DFT results

According to GGA-PBEsol, lanthanum yttrium oxide (LaYO3) in P-6m2, No. 187 has a minimum optical phonon frequency ω_min at the Γ point (imaginary modes negative) of 97.96 cm-1, an average κ_L at room temperature of 11.42 W m⁻¹ K⁻¹, a lattice thermal conductivity perpendicular to the c axis at room temperature of 9.500 W m⁻¹ K⁻¹, a c-axis κ_lat at room temperature of 15.27 W m⁻¹ K⁻¹ and an average κ_L at room temperature (isotopically pure) of 11.43 W m⁻¹ K⁻¹.
At the DFT-LDA level, ZnIn2SnN4 in I-4 shows a calculated VBM–CBM gap of 0.00 eV.
At the r²SCAN level, RuAl2 in I4/mmm shows a K_0 of 185 GPa.
At the DFT-LDA level, BaYAgTe3 in Cmcm shows a calculated VBM–CBM gap of 0.47 eV.
At the r²SCAN level, delta-NbNi3 (under biaxial strain of -1.6% in the (010) plane) shows a V/N of 11.8 A^3/atom. Experimentally, unstrained NbNi3 (Pmmn) has a volume of 12.44 Å³/atom (diffraction).
According to HSE, Sr2AgP in R-3m, No. 166 (remark: doubtful: it includes the strain energy of another functional's geometry) has a heat of formation of -0.71 eV/atom.
At the HISS+SOC level, InAlBi2 in P-4m2, No. 115 (remark: doubtful: the gap is so narrow that the bands may be crossed or inverted) shows a calculated minimum direct energy gap of 0.098 eV.
According to GGA-PBEsol, Ba2AuCu in Amm2, No. 38 has a minimum optical phonon frequency ω_min at the Γ point (imaginary modes negative) of 62.06 cm-1, an electron-phonon coupling strength λ of 0.382 and an electronic mean free path ℓ at room temperature of 5.880 nm.